Simulation summary

crystal  space group  system  functional  remark  result  expt.
MnO₆Sn₂Zn  #146  -  DFT-LDA  doubtful: it includes the strain energy of another functional's geometry  formation energy from the elements -1.78 eV per atom  -
CGa₂  #194  constrained to the Al₂C lattice  GGA-PBEsol  -  theoretical bandgap energy 0.00 eV  -
I₆Li₂Ti  #148  -  RS-DDH  -  theoretical min. direct gap 2.046 eV  -
Cl₆HRu  #12  under 2 GPa  DFT-LDA  -  largest atomic spin magnetic moment 1.333 Bohr magnetons  -
Cl₃Li₇O₂  #139  constrained to the Li₇O₂Br₃ lattice  r²SCAN  without LO-TO splitting  top zone-centre optical mode 583 cm-1  -
Co2HfSi2  I4/mmm  -3% biaxial strain in the (100) plane  r²SCAN  -  atomic volume 12.6 Å^3/atom  -
AlZn₂Zr  #123  -  HSE  -  atomic volume 17.0 Å^3/atom  -
HfMg₂O₄  #12  -  HSE  -  atomic volume 12.7 Å^3/atom  -
Ag3VS3Se  R3m  -  rMS-RPBEl  -  atomic volume 27.7 Å^3/atom  -
CN₃Nb₂Ta₂  #38  -  MACE-MPA-0 (machine-learned potential)  -  bulk elastic modulus 352 GPa  -
CaIr₂O₆  #162  -  GGA-PBEsol  -  magnetization M 0.22 μ_B/atom  -
ordered Ba₀.₂₅Ca₀.₇₅AgSn  #5  -  rev-vdW-DF2  doubtful: it includes the strain energy of another functional's geometry  formation energy referenced to the Imm2 phases of BaAgSn and CaAgSn 18.59 meV atom⁻¹  -
CuGe₂Pt₇  #8  -  r²SCAN  without LO-TO splitting  top zone-centre optical mode 263 cm-1  -
CoNi₃Sc₆Zn₂  #107  -  DFT-LDA  doubtful: it includes the strain energy of another functional's geometry  formation energy referenced to the P4/mmm phases of Sc₃Co₂Zn and Sc₃Ni₂Zn -1.746 meV atom⁻¹  -
MoNb₂Ni₃Ti₆  #65  -  BLYP  doubtful: it includes the strain energy of another functional's geometry  formation energy from the elements -0.21 eV per atom  -
MgWCl6  R-3  -  r²SCAN  -  formation energy from the elements -1.28 eV per atom  -
ZnCdSi2Ge2O10  C2  -  MACE-MPA-0 (machine-learned potential)  -  formation energy from the elements -2.02 eV per atom  -
ordered Ba₂In₀.₅Ga₂.₅Si  #44  -  optB88-vdW  -  formation energy from the elements -0.55 eV per atom  -
CoSi  #71  -  HSE  -  density of states within about 0.2 eV of the Fermi energy 0.203 states/eV per atom; mean carrier speed at the Fermi energy 5.132 10⁵ m/s  -
MgSn₂Y  #123  +0.75% shear deformation between [001] and [110]  r²SCAN  -  mean nearest-neighbour (NN) spacing 3.218 Å; min. Sn–1NN distance 3.218 Å; maximum first-shell Sn–neighbour separation r_max 3.362 Å  -
TeZn  -  -  r²SCAN  -  formation energy from the elements -0.57 eV per atom  formation enthalpy -28.1 kcal/mol (298 K)
RbNa2As  Fm-3m  -  SevenNet-l3i5 (machine-learned potential)  -  atomic volume 27.5 Å^3/atom  -
SSe₅W₂Zr  #8  -  optB88-vdW  doubtful  density of states within about 0.2 eV of the Fermi energy 0.277 states/eV per atom  -
F₆FePb  #148  -  PBEsol+DMFT  -  theoretical bandgap energy 0.00 eV  -
Ag₂CuMg  #139  +2.4% biaxial strain parallel to (110), zero out-of-plane strain  HSE  -  theoretical bandgap energy 0.00 eV  -
K₃NaO₂Rb₂Te  #25  -  SCAN+rVV10  doubtful: the cell isn't fully relaxed  formation energy from the elements -1.19 eV per atom  -
InOSe₂Y  #129  -  r²SCAN  -  volumetric mass density 5.908 g/cm^3; mean nearest-neighbour (NN) spacing 2.459 Å; lattice parameter along the a axis 3.967 Å; c-axis lattice parameter 13.49 Å; mean bond length between the Y site and its 4 nearest neighbours 2.263 Å  -
stannite Cu₂Se₄SnZn  -  (110) in-plane biaxial strain of +1%  GGA-PBEsol  -  atomic volume 22.9 Å^3/atom  unstrained Cu2Se4SnZn (I-42m): volume 22.93 Å³/atom (diffraction)
La₃LuS₄  #65  -  r²SCAN  -  volumetric mass density 6.237 g/cm^3; mean nearest-neighbour (NN) spacing 2.815 Å; lattice parameter along the a axis 8.231 Å; b-axis length 11.53 Å; c-axis lattice parameter 4.041 Å; mean bond length between the Lu site and its 6 nearest neighbours 2.749 Å  -
ordered ZrAgGa₀.₅Al₀.₅  #187  -  MACE-MPA-0 (machine-learned potential)  -  C44 57.90 GPa; Hill-averaged Poisson ratio 0.263; longitudinal wave velocity of the polycrystalline aggregate 4.915 km/s; vt (polycrystal) 2.789 km/s; θD from elastic constants 348.1 K  -
AgAlSe₃Zn  #8  -  r²SCAN  -  electron effective mass m* 0.15 m₀  -
Al₂CuTi  #225  -  PET-OMat-S (machine-learned potential)  -  bulk elastic modulus 111 GPa  -